{"formula": "Mg5ZnS6", "sg": "Cmmm", "xc": "PBE+D4", "remark": "doubtful", "average electron effective mass [m_e]": 0.37}
{"formula": "magnesium zinc mercury telluride (MgZnHgTe₃)", "sg": "Imm2", "xc": "AM05", "average electron effective mass [m_e]": 0.07}
{"formula": "Ge₈SSe₇", "sg": "Pm", "case": "+2.4% shear, axes [010] and [100]", "xc": "rev-vdW-DF2", "average electron effective mass [m_e]": 0.24}
{"formula": "ScIn4Al3N8", "sg": "Pm", "case": "on the lattice of ScGa4Al3N8", "xc": "r²SCAN", "average electron effective mass [m_e]": 0.28}
{"formula": "Sr3Mo2O9", "sg": "R-3c", "xc": "LDA", "average electron effective mass [m_e]": 3.16}
{"formula": "BiGe₂SbTe₅", "sg": "P3m1", "xc": "LDA", "average electron effective mass [m_e]": 0.09}
{"formula": "gallium scandium nitride (Ga₅Sc₃N₈)", "sg": "P3m1", "xc": "PBE", "average electron effective mass [m_e]": 0.21}
{"formula": "yttrium scandium oxide (YSc₃O₆)", "sg": "R3", "case": "under uniaxial strain of +0.8% in the [0001] direction", "xc": "PBEsol", "average electron effective mass [m_e]": 1.58}
{"formula": "magnesium cadmium oxide (Mg₅CdO₆)", "sg": "C2/m", "case": "biaxially strained by +0.75% in the (001) plane", "xc": "PBEsol", "average electron effective mass [m_e]": 0.31}
{"formula": "InAl3P4", "sg": "R3m", "xc": "mBJ", "average electron effective mass [m_e]": 0.39}
{"formula": "PbHfSrBaO₆", "sg": "F4̄3m", "xc": "LAK", "remark": "doubtful", "average electron effective mass [m_e]": 0.34}
{"formula": "ZrSi5C6", "sg": "P3m1", "xc": "GFN1-xTB (tight binding)", "average electron effective mass [m_e]": 2.33}
{"formula": "Ge₃Si₃N₈", "sg": "Pm", "xc": "LDA", "average electron effective mass [m_e]": 0.39}
{"formula": "Ba2YNbO6", "sg": "P4/mmm", "xc": "LDA", "average electron effective mass [m_e]": 0.68}
{"formula": "dizinc stannate (Zn₂SnO₄)", "sg": "Pbam", "experiment": "Zn2SnO4 (Fd-3m): electron mass 0.23 m_e", "xc": "PBEsol", "average electron effective mass [m_e]": 0.17}
{"formula": "Ga₈P₃As₅", "sg": "P2", "case": "under uniaxial strain of -0.75% in the [100] direction", "xc": "PBEsol", "average electron effective mass [m_e]": 0.06}
{"formula": "TiSi2O6", "sg": "C2", "case": "-1% biaxial strain in the (100) plane", "xc": "PBEsol", "remark": "doubtful", "average electron effective mass [m_e]": 6.43}
{"formula": "lanthanum scandium aluminum oxide (LaScAl₂O₆)", "sg": "P3̄m1", "xc": "PBEsol", "average electron effective mass [m_e]": 0.40}
{"formula": "LuYTa2O8", "sg": "P2", "xc": "PBE", "average electron effective mass [m_e]": 1.89}
{"formula": "titanium ruthenium telluride (TiRuTe)", "sg": "F4̄3m", "case": "biaxially strained by +3% in the (111) plane", "xc": "r²SCAN", "average electron effective mass [m_e]": 0.68}
{"formula": "indium gallium selenide (In₃GaSe₄)", "sg": "P3m1", "xc": "PBE+D3(BJ)", "average electron effective mass [m_e]": 0.08}
{"formula": "tungsten molybdenum sulfide (W₃MoS₈)", "sg": "Imm2", "xc": "vdW-DF-cx", "remark": "doubtful", "average electron effective mass [m_e]": 0.55}
{"formula": "gallium(III) arsenide (GaAs)", "case": "biaxially strained by -3% in the (001) plane", "experiment": "unstrained GaAs (zinc blende, F-43m): electron mass 0.067 m_e (literature value)", "xc": "r²SCAN", "average electron effective mass [m_e]": 0.06}
{"formula": "titania (TiO₂)", "sg": "Fd3̄m", "case": "biaxially strained by -2.4% in the (001) plane", "experiment": "unstrained TiO2 (anatase, I41/amd): electron mass 1 m_e (smallest effective mass, slightly oxygen-deficient)", "xc": "LAK", "average electron effective mass [m_e]": 1.04}
{"formula": "HfSi5N8", "sg": "I-4", "xc": "PBE", "average electron effective mass [m_e]": 0.80}
{"formula": "HfZrO4", "sg": "Pmmn", "case": "+1.6% biaxial strain in the (001) plane", "xc": "PBE", "average electron effective mass [m_e]": 0.92}
{"formula": "SrBaAsI", "sg": "R3m", "xc": "PBE", "average electron effective mass [m_e]": 0.43}
{"formula": "LuPb2NbO6", "sg": "P4/mmm", "xc": "r²SCAN", "remark": "doubtful", "average electron effective mass [m_e]": 0.50}
{"formula": "ScGaAl2O6", "sg": "R3", "xc": "RPBE", "average electron effective mass [m_e]": 0.43}
{"formula": "W3MoSe4Te4", "sg": "Pmm2", "case": "+1% uniaxial strain along [001]", "xc": "PBEsol", "remark": "doubtful", "average electron effective mass [m_e]": 0.58}
{"formula": "TiBa₂OF₆", "sg": "Cc", "case": "+3% [010] uniaxial strain, lateral dimensions fixed", "xc": "PBEsol", "remark": "doubtful", "average electron effective mass [m_e]": 4.92}
{"formula": "MoWSe₃Te", "sg": "P3m1", "case": "under uniaxial strain of -2.4% in the [0001] direction", "xc": "PBE+D3(BJ)", "average electron effective mass [m_e]": 0.47}